Rh2O3(II)-type diindium trioxide by RPBE -> theoretical smallest direct gap 1.083 eV [expt.: In2O3 (Ia-3): band gap 2.6 eV]
Ba2O9SrZr3 (Cmmm, #65) by TPSS -> theoretical smallest direct gap 3.620 eV
ordered Sn0.25Ge0.125Si0.625 (Cm, #8), -1% [100] uniaxial strain by LAK -> theoretical smallest direct gap 0.309 eV
GaScO3 (Cm), +5.4% shear strain between [001] and [010] by PBEsol -> theoretical smallest direct gap 2.880 eV
wurtzite AlN (P63mc), -0.8% biaxial strain in the (10-10) plane by HSE06 -> theoretical smallest direct gap 5.619 eV [expt.: unstrained AlN (adamantine, P63mc): band gap 6.2 eV (300 K)]
Bi2Sb4Te9, sheet by PBE -> theoretical smallest direct gap 0.979 eV
α-quartz GeO2 (P3221) by GW (G₀W₀@PBEsol) -> theoretical smallest direct gap 5.800 eV [expt.: band gap 6.6 eV (hexagonal, quartz type)]
cubic silver tantalate, at the lattice parameters of KTaO3 by HSE06@PBE -> theoretical smallest direct gap 4.119 eV
mercury gallium sulfide (HgGa2S4) (I-4, #82), at the lattice parameters of HgGa2Se4 by LDA -> theoretical smallest direct gap 1.414 eV [expt.: unstrained HgGa2S4 (I-4): smallest direct gap 2.84 eV]
alpha-quartz silicon(IV) oxide (P3_121, #152), under biaxial strain of +3% in the (11-20) plane, other dimensions fixed by r2SCAN -> theoretical smallest direct gap 6.240 eV [expt.: unstrained SiO2 (P42/mnm): optical gap 8.75 eV (single crystal, 290 K, optical absorption threshold)]
Cd3PbS3Se (P3m1) by HSE06 -> theoretical smallest direct gap 2.011 eV
ordered Sn0.25Ge0.375Si0.375 (Cm, #8), +1% [100] uniaxial strain by PBEsol (remark: doubtful: the gap is so narrow that the bands may be crossed or inverted) -> theoretical smallest direct gap 0.172 eV
zirconium(IV) oxide (ZrO2) (P4_2/nmc, #137) by GW (G₀W₀@PBE) -> theoretical smallest direct gap 5.639 eV [expt.: ZrO2 (tetragonal, P42/nmc): smallest direct gap 5.87 eV (film, nanostructure, 5 nm layers in Al2O3 nanolaminate, Al2O3 absorption subtracted, optical transmission and reflection)]
ordered Sc0.5Al0.5N (R-3m, #166) by r2SCAN -> theoretical smallest direct gap 3.013 eV
Li2NbO6Ta (R-3, #148), +1.2% equibiaxial strain in (0001) by LDA -> theoretical smallest direct gap 2.896 eV
Bi2GeSb2Se7 (P3m1, #156), shear strain of +3% between the [1-100] and [0001] directions by PBE0@PBE (remark: doubtful: the step to a band edge, which was taken from another method's bands, may not hold here) -> theoretical smallest direct gap 0.725 eV
bismuth antimonate (BiSbO4) (Cmmm, #65), at the lattice parameters of BiVO4 by HSE03 -> theoretical smallest direct gap 2.933 eV
As3BGa2 (P3m1, #156), external pressure of 1.5 GPa by PBE (remark: doubtful: the gap is so narrow that the bands may be crossed or inverted) -> theoretical smallest direct gap 0.023 eV
CuAu-ordered GaP0.5As0.5, -0.5% equibiaxial strain in (001) by GW (G₀W₀@PBE) -> theoretical smallest direct gap 1.342 eV [expt.: GaP0.5As0.5 (alloy, F-43m): smallest direct gap 2.04 eV (polycrystal, 1e+17 carriers per cm³, 300 K, electroreflectance)]
BGaP2 (P-4m2, #115), external pressure of 1.5 GPa by r2SCAN+rVV10 -> theoretical smallest direct gap 0.942 eV
ordered Ge0.1875Si0.8125 (Cm, #8), -2% [100] uniaxial strain by GFN1-xTB (tight binding) -> theoretical smallest direct gap 0.387 eV
I6PbSnTl2 (P4/mmm, #123) by PBEsol -> theoretical smallest direct gap 0.443 eV
CdO2Sn (P2_1/m, #11) by HSE06@PBE -> theoretical smallest direct gap 1.756 eV
Al2O3 (R3m), -1.5% uniaxial strain along [11-20] by HSE06@PBE -> theoretical smallest direct gap 5.825 eV [expt.: unstrained Al2O3 (α, R-3c): band gap 8.7 eV (single crystal)]